2H-gallium(III) antimonide
functional: LDA
cell volume per atom: 28.1 Å³ per atom

rock-salt LiCl in Fm-3m, -2% uniaxial strain along [111]
functional: PBE
lowest q = 0 optical phonon frequency ν_opt (minus sign if imaginary): 184.7 1/cm

HfZr3N4 in R-3m, -2.25% uniaxial strain along [0001]
functional: PBEsol
lattice constant a: 3.228 Å
lattice parameter c: 30.81 Å
ρ_calc: 9.105 g/cm³
⟨dNN⟩: 2.253 Å
minimum first-shell coordination distance d_min of Hf: 2.234 Å
distance from hafnium to the furthest atom in its first coordination sphere: 2.234 Å

MnCaN2 in P63/mmc, (11-20) biaxial strain, ε = +1.5%
functional: PET-OMat-S (machine-learned potential)
ΔE vs. the undeformed cell: 6.333 meV/atom
mean biaxial stress (tension positive): 5.908 GPa

Hf2Zr2NbN5 in I4/mmm, -2% biaxial strain in the (110) plane
functional: PBE
lattice constant a: 3.182 Å
lattice parameter c: 22.33 Å
ρ_calc: 10.32 g/cm³
⟨dNN⟩: 2.204 Å
minimum first-shell coordination distance d_min of N: 2.167 Å
distance from nitrogen to the furthest atom in its first coordination sphere: 2.287 Å

ilmenite-type manganese metastannate in R-3, (0001) biaxial strain, ε = +3%
functional: rigid-ion Morse (force field)
cell volume per atom: 12.6 Å³ per atom
experiment: unstrained MnSnO3 (R-3): volume 12.02 Å³/atom (diffraction)

lithium hexachloroniobate in R-3
functional: SevenNet-l3i5 (machine-learned potential)
remark: without LO-TO splitting
highest optical phonon frequency at Γ: 350 1/cm

rock-salt germanium(II) selenide
functional: r²SCAN
isotropic aggregate VP: 4.574 km/s
polycrystalline shear wave velocity: 2.778 km/s
Debye temperature (elastic): 325.3 K